{"compound": "TiPtAuCu(100) slab", "space_group": "I4̄m2", "system": "d_slab = 9.7 Å", "method": "PBEsol+DMFT", "largest local d moment surviving at long times in the paramagnet [μ_B]": 0.275, "largest equal-time local magnetic moment of any d shell [μ_B]": 1.624, "m*/m_band": 1.166}
{"compound": "SnWMoSe₅S", "space_group": "Cm", "method": "r2SCAN+D3(BJ)", "energy of mixing ΔE_mix (reference states: SnWMoS₆ and SnWMoSe₆, both in space group Cm) [meV atom⁻¹]": -7.550}
{"compound": "InFeF₃", "space_group": "Pm3̄m", "system": "Hg incorporated on the In sublattice, site fraction 1/8", "method": "DFT (PBEsol)", "energy of substitution [eV]": 0.27}
{"compound": "chalcopyrite copper aluminum diselenide", "space_group": "I4̄2d", "system": "Sn incorporated on the Cu sublattice, site fraction 1/10", "observed": "undoped CuAlSe2 (I-42d): band gap = 2.65 eV", "method": "HSE06 hybrid DFT", "calculated largest energy gap near the Fermi level [eV]": 1.927, "calculated energy of the lowest unoccupied state relative to the highest occupied state [eV]": 0.000}
{"compound": "MnCo₂(001) slab", "space_group": "Cmcm", "system": "d_slab = 5.8 Å", "method": "vdW-DF2", "remark": "doubtful", "DOS within ~0.2 eV of EF [states/eV per atom]": 1.618, "spin polarization near the Fermi level [%]": -11.15, "largest single-site spin moment (m_max) [μ_B]": 1.602}
{"compound": "K6CuSi2O8", "space_group": "P-1", "system": "F substituting for O (site 4 of 4), 1 in 16", "method": "DD-PBE0", "calculated largest energy gap near the Fermi level [eV]": 5.091, "calculated energy of the lowest unoccupied state relative to the highest occupied state [eV]": 5.091, "total spin moment per cell [μ_B]": 1, "largest single-site spin moment (m_max) [μ_B]": 0.747}
{"compound": "NaLaTiO4", "space_group": "P4/nmm", "system": "(100) surface, 5.6 Å film", "method": "r2SCAN meta-GGA", "calculated smallest valence-to-conduction band gap at the same k-point [eV]": 3.000}
{"compound": "RbGeH3", "space_group": "P21/m", "method": "GAM", "formation energy from the elements [eV per atom]": -0.11}